First-principles data

HSE06+D3 gives elemental chlorine (Cl) in Cmce (pressure: 4 GPa) a volume of 22.7 Å³/atom. In experiments on Cl (Cmce) at ambient pressure, the volume is 27.89 Å³/atom (55 K, diffraction).
OFR2 gives AlAuC2V4 in P-6m2 a density of states within about 0.2 eV of the Fermi level of 0.514 states/eV per atom.
rVV10 gives Sc2In2Se5S in Cm (on the lattice of Y2In2Se5S) a theoretical band gap of 0.36 eV.
OFR2 gives AuPd3 in I4/mmm a theoretical band gap of 0.00 eV.
r2SCAN-L predicts that BiF6NO2 in Cmmm (pressure: 6 GPa) has a theoretical smallest direct gap of 3.377 eV.
DFT-HSE06 predicts that 4H-zinc monosulfide in P63mc (uniaxial strain ε = -1% along [0001]) has a lattice constant a of 3.846 Å, a lattice constant c of 12.44 Å, a density of 4.060 g/cm³, a mean distance to the nearest neighbour of 2.345 Å, a shortest distance from Zn to its first shell of neighbours of 2.343 Å and a longest distance from Zn to its first shell of neighbours of 2.350 Å. As measured, unstrained ZnS (4H, P63mc) has a = 3.81, c = 12.45 Å. As measured, unstrained ZnS (α, wurtzite, P63mc) has a density of 4.08 g/cm³.
DFT-PBEsol predicts that GaInSTe in Pm (remark: doubtful) has a mean electronic relative permittivity of 14.30 and a long-wavelength refractive index (mean over directions) of 3.782.
vdW-DF-C09 gives BaP2S8Ti in P-3 (ε_biax = +1.5% in the (0001) plane) an energy relative to the unstrained cell of 3.095 meV/atom and a mean in-plane stress, positive in tension of 1.531 GPa.